According to DFT (LDA), delafossite copper indium oxide (remark: without LO-TO splitting) has a top optical phonon of 684 cm-1. In experiments on it, the highest zone-centre phonon is 678 cm⁻¹ (3-layer polytype, powder, Raman).

At the WC level, cesium hexabromotantalate(V) (CsTaBr6) [R-3] (remark: without LO-TO splitting) shows a top optical phonon of 232 cm-1.

At the PET-OMat-S (machine-learned potential) level, Zr2RuSi2 [Immm] (remark: without LO-TO splitting) shows a top optical phonon of 422 cm-1.

According to DFT (LDA), RbPbRhF6 [F-43m] (remark: without LO-TO splitting) has a top optical phonon of 574 cm-1.

At the rVV10 level, C2H6IP [Pbca] (remark: without LO-TO splitting) shows a top optical phonon of 3042 cm-1.

According to MACE-MPA-0 (machine-learned potential), Ir21B6Sn2 [Fm-3m] (remark: without LO-TO splitting) has a top optical phonon of 413 cm-1.

According to DFT-HSE06, ZrAgGe2 [P4/nmm] (remark: without LO-TO splitting) has a top optical phonon of 224 cm-1.

At the MACE-MPA-0+D3(BJ) (machine-learned potential) level, Ge2SnSiO8 [Pmmm] (remark: without LO-TO splitting) shows a top optical phonon of 852 cm-1.

According to DFT-r2SCAN, PuB12 [Fm-3m] (remark: without LO-TO splitting) has a top optical phonon of 1033 cm-1.

According to SevenNet-l3i5 (machine-learned potential), neptunium (Np) [P4/nmm] ((001)-plane biaxial strain: +1.2%) (remark: without LO-TO splitting) has a top optical phonon of 131 cm-1.

At the PET-OMat-S (machine-learned potential) level, TaV4Mo [Cmmm] (remark: without LO-TO splitting) shows a top optical phonon of 284 cm-1.

According to PET-OMat-S (machine-learned potential), ZrAuGa [P63/mmc] (remark: without LO-TO splitting) has a top optical phonon of 215 cm-1.